DFT results

BaMg₂AuCd (space group I4mm, No. 107)
functional: PBEsol
volume: 26.3 Å³ per atom

ScRh₂NiB (space group P4/mmm, No. 123)
functional: SevenNet-0 (machine-learned potential)
volume: 13.6 Å³ per atom

Ni2ZrTi (space group P-1), 4 + 4 superlattice
functional: PBEsol
volume: 14.8 Å³ per atom

Ce₂CuAgO₂S₂ (space group P4̄m2, No. 115), 1/1 superlattice
functional: PBEsol
volume: 16.2 Å³ per atom

zircon-type LuCrO₄
functional: r2SCAN
volume: 12.7 Å³ per atom
measured: volume 12.71 Å³/atom (diffraction)

ScCoC₂ (space group Amm2, No. 38)
functional: HISS
volume: 10.2 Å³ per atom

AgAuCu₄ (space group Amm2, No. 38), 1/1 superlattice
functional: MACE-MPA-0 (machine-learned potential)
volume: 14.1 Å³ per atom

Sc₂AuTl (space group P4/mmm, No. 123)
functional: r2SCAN
volume: 21.2 Å³ per atom

Ir2Co3Ni3 (space group Pmm2), 1 + 1 superlattice
functional: PBEsol
volume: 11.5 Å³ per atom

Ti₄Co (space group I4/m, No. 87)
functional: MACE-MPA-0 (machine-learned potential)
volume: 15.3 Å³ per atom

Hg₂Mg₄S₂Te₃Se (space group Cm, No. 8)
functional: r2SCAN
volume: 29.3 Å³ per atom

Ta₂Co (space group I4/mcm, No. 140)
functional: EAM (force field)
volume: 15.7 Å³ per atom
measured: volume 15.49 Å³/atom (diffraction)

Cu₂Zn₂Ge (space group P3̄m1, No. 164)
functional: PBEsol
volume: 14.3 Å³ per atom

SnPbO₂ (space group P2₁/m, No. 11), 4/4 superlattice
functional: r2SCAN+D3(BJ)
volume: 18.6 Å³ per atom

Pt2Co (space group I4/mmm)
functional: PBEsol
volume: 13.6 Å³ per atom

delafossite silver gallium oxide (space group R3̄m, No. 166)
functional: HSE06
volume: 12.0 Å³ per atom
measured: AgGaO2 (Pna21): volume 13.59 Å³/atom (293 K, diffraction)